Computed values

With HSE06@PBE, we obtain for Cd$_2$SSe [P3m1] (biaxial ε$_∥$ = +2.25%, (11$\bar{2}$0) plane) a theoretical smallest direct gap of 1.352 eV.

Calculations on Ga$_4$InN$_5$ [R3m] ([11$\bar{2}$0], [1$\bar{1}$00] shear strain component = +1.5%) with GFN1-xTB (tight binding) yield an energy relative to the unstrained cell of 0.491 meV/atom and a shear stress of 0.767 GPa.

Calculations on GeO$_8$Si$_3$ [Pmm2] with r²SCAN (remark: doubtful: it includes the strain energy of another functional's geometry) yield an energy relative to the Immm order of 3.381 meV/atom.

With r²SCAN, we obtain for CO$_4$Sn [C2] a theoretical smallest direct gap of 2.878 eV.

Calculations on Mo$_2$Re$_2$S$_5$Se$_3$ [Pm] with PBE+D3(BJ) yield a volume of 17.8 Å³/atom.

Calculations on Ca$_3$O$_4$Pb [C2/m] with GGA-PBE yield a formation energy of -2.43 eV/atom.

Calculations on a two-dimensional (2D) nanosheet of OTeW with GGA-PBE yield an electron affinity of 3.28 eV.

Calculations on Al$_2$NP [R3m] (under uniaxial strain of -0.8% in the [1$\bar{1}$00] direction) with BLYP yield an energy relative to the unstrained cell of 0.427 meV/atom and a uniaxial stress, positive in tension of -1.146 GPa.

With HSE06@PBE, we obtain for cubic perovskite CsCdF3 (+1.2% [001] uniaxial strain) a theoretical smallest direct gap of 6.575 eV.

With PET-OMAD-S (machine-learned potential), we obtain for Cu$_2$GaIr [Fm$\bar{3}$m] (pressurized to 5 GPa) a volume of 12.4 Å³/atom.

Calculations on HfO$_4$Ti [Pmmm] ([001], [100] shear strain component = +4.5%) with GGA-PBEsol yield a theoretical smallest direct gap of 1.896 eV.

Calculations on In$_4$PSb$_3$ [P$\bar{4}$3m] with GGA-PBE yield a shear modulus (Hill average) of 20.72 GPa, a Young's modulus (Hill average) of 53.17 GPa, an elastic constant C11 of 59.77 GPa, an elastic constant C12 of 31.37 GPa, an elastic constant C44 of 26.69 GPa and a Poisson's ratio (Hill average) of 0.283.

With HSE06@PBE, we obtain for GeMgO$_2$ [P4mm] (pressurized to 6 GPa) a theoretical smallest direct gap of 2.412 eV.

Calculations on Lu2Sc3N5 [Immm] with GGA-PBEsol yield a theoretical band gap of 0.00 eV.

With PET-OMat-S (machine-learned potential), we obtain for WMoCo6 [P-6m2] (-1% biaxial strain in the (0001) plane) an energy relative to the unstrained cell of 3.813 meV/atom and a mean in-plane stress, positive in tension of -5.531 GPa.

As measured, La2Na2O10Ti3 (I4/mmm) has a band gap of 3.5 eV (powder). With r²SCAN, we obtain for Ruddlesden–Popper La$_2$Na$_2$O$_{10}$Ti$_3$ a theoretical smallest direct gap of 2.817 eV.

Calculations on NbSi$_4$TaTi$_2$ [Pmm2] with GGA-PBEsol yield a formation energy of -0.49 eV/atom.

With HSE06@PBE, we obtain for TaNbS5 [Pmn21] a theoretical band gap of 1.97 eV.

Calculations on MnO$_4$TiZn [Imma] (under uniaxial strain of -1.5% in the [001] direction) with GGA-PBE yield a longest distance from O to its first shell of neighbours of 2.221 Å and a mean transverse strain of 0.536 %.

Calculations on F$_3$P$_3$PtTa$_2$ [Cm] with PBE+D3(BJ) yield a mean distance from the Pt site to its 2 nearest neighbours of 2.388 Å.

Calculations on I$_6$Pb$_2$Sn [P3m1] with rev-vdW-DF2 yield an electron effective mass of 0.34 m_e.

Calculations on C$_3$HfN$_3$Ti$_5$ [Cm] (biaxial ε$_∥$ = +1.2%, (100) plane) with r²SCAN yield a lattice constant a of 13.34 Å, a lattice constant b of 3.102 Å, a lattice constant c of 6.217 Å, a density of 6.581 g/cm³, a mean distance to the nearest neighbour of 2.124 Å and a shortest distance from N to its first shell of neighbours of 2.101 Å.

Experiment gives AlO3Y (perovskite, Pnma) a formation enthalpy of -1813.4 kJ/mol (298 K). With GGA-PBE, we obtain for AlO$_3$Y [R32] a formation energy of -3.11 eV/atom.

With GGA-PBEsol, we obtain for Bi$_2$InTl [P3m1] (pressurized to 3 GPa) a lattice constant a of 4.674 Å, a lattice constant c of 7.666 Å, a density of 8.441 g/cm³, a mean distance to the nearest neighbour of 2.858 Å, a shortest distance from Tl to its first shell of neighbours of 2.877 Å and a longest distance from Tl to its first shell of neighbours of 2.895 Å.

Calculations on HfNbSi$_4$Ti$_2$ [Pmmm] with GGA-PBEsol yield a lattice constant a of 3.625 Å, a lattice constant b of 4.420 Å, a lattice constant c of 7.588 Å, a density of 6.549 g/cm³, a mean distance to the nearest neighbour of 2.611 Å and a shortest distance from Hf to its first shell of neighbours of 2.676 Å.

With SCAN, we obtain for Se$_3$TeVW [P3m1] a density of states within about 0.2 eV of the Fermi level of 0.184 states/eV per atom, a spin polarisation near the Fermi level of 27.16 % and a largest spin moment on one atom of 1.225 μB.

With DFT-LDA, we obtain for GaIn$_2$O$_6$Sc [R3] (remark: without LO-TO splitting) a highest zone-center phonon of 636 cm-1.

With GGA-PBEsol, we obtain for SnPbSSe [R3m] a shear modulus (Hill average) of 32.21 GPa, a Young's modulus (Hill average) of 81.38 GPa, an elastic constant C11 of 97.94 GPa, an elastic constant C12 of 29.32 GPa, an elastic constant C13 of 44.67 GPa and an elastic constant C33 of 82.64 GPa.

Calculations on AuGaTe2 [C2/m] with vdW-DF-cx yield a theoretical band gap of 0.00 eV.

With GGA-PBEsol, we obtain for MgO$_4$Zn$_3$ [Cm] (biaxial ε$_∥$ = +2.4%, (100) plane) an energy relative to the unstrained cell of 8.190 meV/atom and a mean in-plane stress, positive in tension of 4.478 GPa.

In the lab, GaP (wurtzite, P63mc) shows a band gap of 2.13 eV (nanostructure, 4 K). With HSE06@PBE, we obtain for wurtzite GaP [P6$_3$mc] (biaxial ε$_∥$ = +0.75%, (0001) plane) a theoretical smallest direct gap of 1.996 eV.

With r²SCAN, we obtain for Ag$_6$CoO$_4$ [P6$_3$mc] a theoretical gap between filled and empty bands at the mesh's k-points, which can be wider than the band gap (0 if under 0.1 eV) of 0.00 eV.